First-principles data

With PBE0@PBE, we obtain for a Se atom occupying a S lattice site (Se_S) in Na2BaS2 (P-3m1) (1 out of 12) a theoretical widest gap near the Fermi level of 4.565 eV and a theoretical gap between filled and empty levels of 4.565 eV.
In the lab, Mo0.5W0.5Se2 (monolayer, P63/mmc) shows an optical gap of 1.65 eV (monolayer, 12 K, photoluminescence). With HSE06, we obtain for WMoSe4 (P-6m2) a theoretical widest gap near the Fermi level of 1.281 eV and a theoretical gap between filled and empty levels of 1.281 eV.
Calculations on a neutral Bi interstitial in NaBiF6 (Fm-3m) (32-atom cell) with vdW-DF yield a theoretical widest gap near the Fermi level of 3.948 eV and a theoretical gap between filled and empty levels of 0.000 eV.
With PBE, we obtain for neutral Zr on the Hf site (Zr_Hf) (site 2 of 2) in ordered Hf0.75Zr0.25O2 (I-42m) (24-atom host supercell) a theoretical widest gap near the Fermi level of 4.422 eV and a theoretical gap between filled and empty levels of 4.422 eV.
Calculations on ordered Hg0.5Mg0.5S (P3m1) with r2SCAN+D3(BJ) yield a theoretical widest gap near the Fermi level of 1.266 eV and a theoretical gap between filled and empty levels of 1.266 eV.
As measured, BiCuSCl2 (Cmcm) has an optical gap of 1.25 eV (at an unstated temperature, by diffuse reflectance, on a polycrystalline sample). Calculations on BiCuSCl2 (Cmcm) with r2SCAN+D3(BJ) yield a theoretical widest gap near the Fermi level of 0.803 eV and a theoretical gap between filled and empty levels of 0.803 eV.
Experimentally, undoped Cs2PtI6 (Fm-3m) has an optical gap of 1.3 eV (powder, UV-vis-NIR with integrating sphere). With PBEsol, we obtain for Al substituting for Pt in Cs2PtI6 (Fm-3m) (1 in 4) a theoretical widest gap near the Fermi level of 0.366 eV and a theoretical gap between filled and empty levels of 0.000 eV.
Measurements on undoped AlP (F-43m) find a band gap of 2.45 eV (300 K). With HSE06, we obtain for Pb substituting for Al in wurtzite AlP (P63mc) (1 in 18) a theoretical widest gap near the Fermi level of 1.006 eV and a largest spin moment on one atom of 0.133 μB.
With HSE06, we obtain for a Ga atom occupying a Si lattice site (Ga_Si) (site 6 of 7) in ordered Ge0.125Si0.875C (P3m1) (with 14.3% gallium) a theoretical widest gap near the Fermi level of 1.025 eV and a theoretical gap between filled and empty levels of 0.000 eV.
With PBE, we obtain for NaLiCu2Se2 (P4mm) a theoretical widest gap near the Fermi level of 0.278 eV and a theoretical gap between filled and empty levels of 0.278 eV.
With rVV10, we obtain for a Bi atom occupying a Te lattice site (Bi_Te) in ordered GeS0.5Se0.25Te0.25 (Pm) (1 out of 4) a theoretical widest gap near the Fermi level of 0.254 eV and a theoretical gap between filled and empty levels of 0.000 eV.
Calculations on a neutral vacancy on the Zr sublattice (V_Zr) in a sheet of zirconium disulfide (36-atom host supercell) with PBEsol yield a theoretical widest gap near the Fermi level of 1.057 eV and a theoretical gap between filled and empty levels of 1.057 eV.